Calculated properties

When PtK2Se2 (Immm) is calculated with Boltzmann equation in r2SCAN+rVV10, the share of the lattice thermal conductivity that is tunnelling between modes at 300 K by the Boltzmann equation in r2SCAN is 2.76 %, the ratio of the best direction's lattice thermal conductivity to the worst's at 300 K by the Boltzmann equation in r2SCAN is 3.67, the lattice thermal conductivity in its worst direction at 300 K by the Boltzmann equation in r2SCAN is 1.68 W/(m K), the mean width of the phonons, as a share of their frequency, at 300 K by the Boltzmann equation in r2SCAN is 2.21 % and the mean lattice thermal conductivity at 300 K by the Boltzmann equation in r2SCAN is 3.20 W/(m K).
We ran Boltzmann equation in r2SCAN on Mg2WO5 (Cmcm) and found that its share of the lattice thermal conductivity that is tunnelling between modes at 300 K by the Boltzmann equation in r2SCAN is 18.82 %, its ratio of the best direction's lattice thermal conductivity to the worst's at 300 K by the Boltzmann equation in r2SCAN is 2.32, its lattice thermal conductivity in its worst direction at 300 K by the Boltzmann equation in r2SCAN is 2.33 W/(m K), its mean width of the phonons, as a share of their frequency, at 300 K by the Boltzmann equation in r2SCAN is 4.46 %, its mean lattice thermal conductivity at 300 K by the Boltzmann equation in r2SCAN is 3.48 W/(m K) and its mean lattice thermal conductivity in r2SCAN at 300 K in grains of 20 nm is 2.43 W/(m K).
We ran Boltzmann equation in r2SCAN on zinc-blende AlP (F-43m) and found that its share of the lattice thermal conductivity that is tunnelling between modes at 300 K by the Boltzmann equation in r2SCAN is 0.00 %, its ratio of the best direction's lattice thermal conductivity to the worst's at 300 K by the Boltzmann equation in r2SCAN is 1.00, its lattice thermal conductivity in its worst direction at 300 K by the Boltzmann equation in r2SCAN is 106.58 W/(m K), its mean width of the phonons, as a share of their frequency, at 300 K by the Boltzmann equation in r2SCAN is 0.30 % and its mean lattice thermal conductivity in r2SCAN at 300 K is 106.58 W/(m K). Experimentally, it has a thermal conductivity of 0.9 W/(cm K) (300 K).
When NdOCl (P4/nmm) is calculated with Boltzmann equation in r2SCAN, the share of the lattice thermal conductivity that is tunnelling between modes at 300 K by the Boltzmann equation in r2SCAN is 2.31 %, the ratio of the best direction's lattice thermal conductivity to the worst's at 300 K by the Boltzmann equation in r2SCAN is 3.67, the lattice thermal conductivity in its worst direction at 300 K by the Boltzmann equation in r2SCAN is 2.12 W/(m K), the mean width of the phonons, as a share of their frequency, in r2SCAN at 300 K is 2.0 % and the mean lattice thermal conductivity at 300 K by the Boltzmann equation in r2SCAN is 5.89 W/(m K).
We ran Boltzmann equation in r2SCAN on Zn3K2SiAs4 (C222) and found that its share of the lattice thermal conductivity that is tunnelling between modes at 300 K by the Boltzmann equation in r2SCAN is 14.92 %, its ratio of the best direction's lattice thermal conductivity to the worst's at 300 K by the Boltzmann equation in r2SCAN is 2.93, its lattice thermal conductivity in its worst direction at 300 K by the Boltzmann equation in r2SCAN is 0.61 W/(m K), its mean width of the phonons, as a share of their frequency, in r2SCAN at 300 K is 3.8 % and its mean lattice thermal conductivity in r2SCAN at 300 K is 1.37 W/(m K).
When chalcopyrite MgGeP2 is calculated with Boltzmann equation in r2SCAN, the share of the lattice thermal conductivity that is tunnelling between modes at 300 K by the Boltzmann equation in r2SCAN is 0.93 %, the ratio of the best direction's lattice thermal conductivity to the worst's at 300 K by the Boltzmann equation in r2SCAN is 1.14, the lattice thermal conductivity in its worst direction at 300 K by the Boltzmann equation in r2SCAN is 22.56 W/(m K), the mean width of the phonons, as a share of their frequency, at 300 K by the Boltzmann equation in r2SCAN is 0.67 % and the mean lattice thermal conductivity at 300 K by the Boltzmann equation in r2SCAN is 23.64 W/(m K).
We ran Boltzmann equation in r2SCAN on AgHg2GaS4 (I-42m) and found that its share of the lattice thermal conductivity that is tunnelling between modes at 300 K by the Boltzmann equation in r2SCAN is 36.11 %, its ratio of the best direction's lattice thermal conductivity to the worst's at 300 K by the Boltzmann equation in r2SCAN is 1.53, its lattice thermal conductivity in its worst direction at 300 K by the Boltzmann equation in r2SCAN is 0.28 W/(m K), its mean width of the phonons, as a share of their frequency, at 300 K by the Boltzmann equation in r2SCAN is 7.97 % and its mean lattice thermal conductivity in r2SCAN at 300 K is 0.40 W/(m K).
When Zr2MnSe4 (C2/m) is calculated with Boltzmann equation in r2SCAN, the share of the lattice thermal conductivity that is tunnelling between modes at 300 K by the Boltzmann equation in r2SCAN is 4.59 % and the mean width of the phonons, as a share of their frequency, at 300 K by the Boltzmann equation in r2SCAN is 1.83 %.
When α-Bi2O3 (P21/c) is calculated with Boltzmann equation in r2SCAN+rVV10, the share of the lattice thermal conductivity that is tunnelling between modes at 300 K by the Boltzmann equation in r2SCAN is 19.38 %, the ratio of the best direction's lattice thermal conductivity to the worst's at 300 K by the Boltzmann equation in r2SCAN is 1.50, the lattice thermal conductivity in its worst direction at 300 K by the Boltzmann equation in r2SCAN is 1.70 W/(m K), the mean width of the phonons, as a share of their frequency, at 300 K by the Boltzmann equation in r2SCAN is 4.19 %, the mean lattice thermal conductivity at 300 K by the Boltzmann equation in r2SCAN is 2.13 W/(m K) and the mean lattice thermal conductivity in r2SCAN with dispersion forces at 300 K in grains of 20 nm is 1.31 W/(m K).
We ran Boltzmann equation in r2SCAN on Zr3Ba4O10 (I4/mmm) and found that its share of the lattice thermal conductivity that is tunnelling between modes at 300 K by the Boltzmann equation in r2SCAN is 18.03 %, its ratio of the best direction's lattice thermal conductivity to the worst's at 300 K by the Boltzmann equation in r2SCAN is 1.72, its lattice thermal conductivity in r2SCAN at 300 K in the worst direction is 2.06 W/(m K), its mean width of the phonons, as a share of their frequency, at 300 K by the Boltzmann equation in r2SCAN is 4.62 % and its mean lattice thermal conductivity at 300 K by the Boltzmann equation in r2SCAN is 3.05 W/(m K).
We ran Boltzmann equation in r2SCAN+rVV10 on BiGa2As (I-42d) and found that its share of the lattice thermal conductivity that is tunnelling between modes at 300 K by the Boltzmann equation in r2SCAN is 0.96 % and its mean width of the phonons, as a share of their frequency, at 300 K by the Boltzmann equation in r2SCAN is 0.91 %.
We ran Boltzmann equation in r2SCAN on FeGd3O6 (Cmc21) and found that its share of the lattice thermal conductivity that is tunnelling between modes at 300 K by the Boltzmann equation in r2SCAN is 7.60 % and its mean width of the phonons, as a share of their frequency, at 300 K by the Boltzmann equation in r2SCAN is 2.09 %.
We ran Boltzmann equation in r2SCAN on ferroelectric TaLiO3 and found that its share of the lattice thermal conductivity that is tunnelling between modes at 300 K by the Boltzmann equation in r2SCAN is 6.28 %, its ratio of the best direction's lattice thermal conductivity to the worst's at 300 K by the Boltzmann equation in r2SCAN is 1.40, its lattice thermal conductivity in its worst direction at 300 K by the Boltzmann equation in r2SCAN is 5.92 W/(m K), its mean width of the phonons, as a share of their frequency, at 300 K by the Boltzmann equation in r2SCAN is 2.59 % and its mean lattice thermal conductivity in r2SCAN at 300 K is 6.71 W/(m K). As measured, it has a thermal conductivity of 4.2 W/(m K) (single crystal).
We ran Boltzmann equation in r2SCAN on AlCdCuS3 (Cm) and found that its share of the lattice thermal conductivity that is tunnelling between modes at 300 K by the Boltzmann equation in r2SCAN is 1.63 %, its ratio of the best direction's lattice thermal conductivity to the worst's at 300 K by the Boltzmann equation in r2SCAN is 1.42, its lattice thermal conductivity in its worst direction at 300 K by the Boltzmann equation in r2SCAN is 4.84 W/(m K), its mean width of the phonons, as a share of their frequency, at 300 K by the Boltzmann equation in r2SCAN is 3.09 % and its mean lattice thermal conductivity in r2SCAN at 300 K is 5.7 W/(m K).
We ran Boltzmann equation in r2SCAN on wurtzite ZnTe (P63mc) and found that its share of the lattice thermal conductivity that is tunnelling between modes at 300 K by the Boltzmann equation in r2SCAN is 0.27 %, its ratio of the best direction's lattice thermal conductivity to the worst's at 300 K by the Boltzmann equation in r2SCAN is 1.03, its lattice thermal conductivity in its worst direction at 300 K by the Boltzmann equation in r2SCAN is 15.68 W/(m K), its mean width of the phonons, as a share of their frequency, at 300 K by the Boltzmann equation in r2SCAN is 0.96 % and its mean lattice thermal conductivity at 300 K by the Boltzmann equation in r2SCAN is 15.84 W/(m K). In the lab, ZnTe (F-43m) shows a thermal conductivity of 18 W/(m K) (300 K).
When ordered AgGa0.5Al0.5SeS (C2) is calculated with Boltzmann equation in r2SCAN, the share of the lattice thermal conductivity that is tunnelling between modes at 300 K by the Boltzmann equation in r2SCAN is 22.67 %, the ratio of the best direction's lattice thermal conductivity to the worst's at 300 K by the Boltzmann equation in r2SCAN is 1.52, the lattice thermal conductivity in its worst direction at 300 K by the Boltzmann equation in r2SCAN is 0.48 W/(m K), the mean width of the phonons, as a share of their frequency, at 300 K by the Boltzmann equation in r2SCAN is 5.38 % and the mean lattice thermal conductivity in r2SCAN at 300 K is 0.574 W/(m K).
We ran Boltzmann equation in r2SCAN on GdLa2O3 (P-3m1) and found that its share of the lattice thermal conductivity that is tunnelling between modes at 300 K by the Boltzmann equation in r2SCAN is 0.48 % and its mean width of the phonons, as a share of their frequency, at 300 K by the Boltzmann equation in r2SCAN is 0.36 %.
We ran Boltzmann equation in r2SCAN on Ca2B6O11 (P21/c) and found that its share of the lattice thermal conductivity that is tunnelling between modes at 300 K by the Boltzmann equation in r2SCAN is 16.67 % and its mean width of the phonons, as a share of their frequency, at 300 K by the Boltzmann equation in r2SCAN is 1.37 %.
We ran Boltzmann equation in r2SCAN on SrCa(O2)2 (C2) and found that its share of the lattice thermal conductivity that is tunnelling between modes at 300 K by the Boltzmann equation in r2SCAN is 3.65 %, its ratio of the best direction's lattice thermal conductivity to the worst's at 300 K by the Boltzmann equation in r2SCAN is 1.22, its lattice thermal conductivity in its worst direction at 300 K by the Boltzmann equation in r2SCAN is 4.94 W/(m K), its mean width of the phonons, as a share of their frequency, at 300 K by the Boltzmann equation in r2SCAN is 2.04 % and its mean lattice thermal conductivity at 300 K by the Boltzmann equation in r2SCAN is 5.50 W/(m K).
When BaSe2S (P-421m) is calculated with Boltzmann equation in r2SCAN, the share of the lattice thermal conductivity that is tunnelling between modes at 300 K by the Boltzmann equation in r2SCAN is 9.49 %, the ratio of the best direction's lattice thermal conductivity to the worst's at 300 K by the Boltzmann equation in r2SCAN is 1.14, the lattice thermal conductivity in its worst direction at 300 K by the Boltzmann equation in r2SCAN is 0.98 W/(m K), the mean width of the phonons, as a share of their frequency, at 300 K by the Boltzmann equation in r2SCAN is 3.62 % and the mean lattice thermal conductivity at 300 K by the Boltzmann equation in r2SCAN is 1.08 W/(m K).
We ran Boltzmann equation in r2SCAN on NaAlO2 (Pna21) and found that its share of the lattice thermal conductivity that is tunnelling between modes at 300 K by the Boltzmann equation in r2SCAN is 6.00 %, its ratio of the best direction's lattice thermal conductivity to the worst's at 300 K by the Boltzmann equation in r2SCAN is 1.43, its lattice thermal conductivity in its worst direction at 300 K by the Boltzmann equation in r2SCAN is 7.52 W/(m K), its mean width of the phonons, as a share of their frequency, at 300 K by the Boltzmann equation in r2SCAN is 1.80 % and its mean lattice thermal conductivity in r2SCAN at 300 K is 9 W/(m K).
We ran Boltzmann equation in r2SCAN on Sn4AuCs3 (Pmmn) and found that its share of the lattice thermal conductivity that is tunnelling between modes at 300 K by the Boltzmann equation in r2SCAN is 15.23 %, its ratio of the lattice thermal conductivity in r2SCAN at 300 K in the best direction to that in the worst is 2.5, its lattice thermal conductivity in r2SCAN at 300 K in the worst direction is 0.24 W/(m K), its mean width of the phonons, as a share of their frequency, in r2SCAN at 300 K is 5.8 % and its mean lattice thermal conductivity at 300 K by the Boltzmann equation in r2SCAN is 0.38 W/(m K).
When Ag2AlBS4 (I-4) is calculated with Boltzmann equation in r2SCAN, the share of the lattice thermal conductivity that is tunnelling between modes at 300 K by the Boltzmann equation in r2SCAN is 14.93 %, the ratio of the best direction's lattice thermal conductivity to the worst's at 300 K by the Boltzmann equation in r2SCAN is 1.10, the lattice thermal conductivity in its worst direction at 300 K by the Boltzmann equation in r2SCAN is 1.16 W/(m K), the mean width of the phonons, as a share of their frequency, at 300 K by the Boltzmann equation in r2SCAN is 3.72 % and the mean lattice thermal conductivity at 300 K by the Boltzmann equation in r2SCAN is 1.24 W/(m K).
When Sr2MnAs2 (Ibam) is calculated with Boltzmann equation in r2SCAN+rVV10, the share of the lattice thermal conductivity that is tunnelling between modes at 300 K by the Boltzmann equation in r2SCAN is 5.31 % and the mean width of the phonons, as a share of their frequency, at 300 K by the Boltzmann equation in r2SCAN is 1.49 %.
When Pb2YSbO6 (C2/c) is calculated with Boltzmann equation in r2SCAN, the share of the lattice thermal conductivity that is tunnelling between modes at 300 K by the Boltzmann equation in r2SCAN is 33.82 %, the ratio of the best direction's lattice thermal conductivity to the worst's at 300 K by the Boltzmann equation in r2SCAN is 1.25, the lattice thermal conductivity in r2SCAN at 300 K in the worst direction is 1.26 W/(m K), the mean width of the phonons, as a share of their frequency, at 300 K by the Boltzmann equation in r2SCAN is 5.23 % and the mean lattice thermal conductivity at 300 K by the Boltzmann equation in r2SCAN is 1.41 W/(m K).
We ran Boltzmann equation in r2SCAN on TaNdO4 (P21/c) and found that its share of the lattice thermal conductivity that is tunnelling between modes at 300 K by the Boltzmann equation in r2SCAN is 16.42 %, its ratio of the best direction's lattice thermal conductivity to the worst's at 300 K by the Boltzmann equation in r2SCAN is 2.27, its lattice thermal conductivity in its worst direction at 300 K by the Boltzmann equation in r2SCAN is 1.94 W/(m K), its mean width of the phonons, as a share of their frequency, at 300 K by the Boltzmann equation in r2SCAN is 2.72 % and its mean lattice thermal conductivity in r2SCAN at 300 K is 3.19 W/(m K).
When SnIn5Sb3Te (P1) is calculated with Boltzmann equation in r2SCAN, the share of the lattice thermal conductivity that is tunnelling between modes at 300 K by the Boltzmann equation in r2SCAN is 1.67 % and the mean width of the phonons, as a share of their frequency, at 300 K by the Boltzmann equation in r2SCAN is 1.29 %.
When ordered chalcopyrite SnZnP2 is calculated with Boltzmann equation in r2SCAN+rVV10, the share of the lattice thermal conductivity that is tunnelling between modes at 300 K by the Boltzmann equation in r2SCAN is 0.00 %, the ratio of the best direction's lattice thermal conductivity to the worst's at 300 K by the Boltzmann equation in r2SCAN is 1.03, the lattice thermal conductivity in its worst direction at 300 K by the Boltzmann equation in r2SCAN is 39.99 W/(m K), the mean width of the phonons, as a share of their frequency, at 300 K by the Boltzmann equation in r2SCAN is 0.30 % and the mean lattice thermal conductivity in r2SCAN with dispersion forces at 300 K is 40.4 W/(m K). In experiments on SnZnP2 (I-42d), the thermal conductivity is 4.2 W/(m K) (polycrystal, 300 K, flash thermal diffusivity).
When AlLiSe2 (I-42d) is calculated with Boltzmann equation in r2SCAN, the share of the lattice thermal conductivity that is tunnelling between modes at 300 K by the Boltzmann equation in r2SCAN is 0.96 %, the ratio of the best direction's lattice thermal conductivity to the worst's at 300 K by the Boltzmann equation in r2SCAN is 1.34, the lattice thermal conductivity in r2SCAN at 300 K in the worst direction is 11.2 W/(m K), the mean width of the phonons, as a share of their frequency, at 300 K by the Boltzmann equation in r2SCAN is 1.07 % and the mean lattice thermal conductivity at 300 K by the Boltzmann equation in r2SCAN is 12.42 W/(m K).
We ran Boltzmann equation in r2SCAN+rVV10 on AlNaTe2 (I4/mcm) and found that its share of the lattice thermal conductivity that is tunnelling between modes at 300 K by the Boltzmann equation in r2SCAN is 13.79 %, its ratio of the best direction's lattice thermal conductivity to the worst's at 300 K by the Boltzmann equation in r2SCAN is 3.78, its lattice thermal conductivity in its worst direction at 300 K by the Boltzmann equation in r2SCAN is 0.53 W/(m K), its mean width of the phonons, as a share of their frequency, at 300 K by the Boltzmann equation in r2SCAN is 6.74 % and its mean lattice thermal conductivity in r2SCAN with dispersion forces at 300 K is 1.03 W/(m K).
We ran Boltzmann equation in r2SCAN on scheelite-type WSrO4 and found that its share of the lattice thermal conductivity that is tunnelling between modes at 300 K by the Boltzmann equation in r2SCAN is 8.04 %, its ratio of the best direction's lattice thermal conductivity to the worst's at 300 K by the Boltzmann equation in r2SCAN is 1.05, its lattice thermal conductivity in its worst direction at 300 K by the Boltzmann equation in r2SCAN is 3.02 W/(m K), its mean width of the phonons, as a share of their frequency, at 300 K by the Boltzmann equation in r2SCAN is 2.24 % and its mean lattice thermal conductivity in r2SCAN at 300 K is 3.12 W/(m K). In the lab, WSrO4 (I41/a) shows a thermal conductivity of 3 W/(m K) (single crystal, 298 K).
We ran Boltzmann equation in r2SCAN+rVV10 on NbTe4Br (C2/c) and found that its share of the lattice thermal conductivity that is tunnelling between modes at 300 K by the Boltzmann equation in r2SCAN is 5.53 %, its ratio of the best direction's lattice thermal conductivity to the worst's at 300 K by the Boltzmann equation in r2SCAN is 6.79, its lattice thermal conductivity in its worst direction at 300 K by the Boltzmann equation in r2SCAN is 0.57 W/(m K), its mean width of the phonons, as a share of their frequency, at 300 K by the Boltzmann equation in r2SCAN is 2.19 % and its mean lattice thermal conductivity at 300 K by the Boltzmann equation in r2SCAN is 1.89 W/(m K).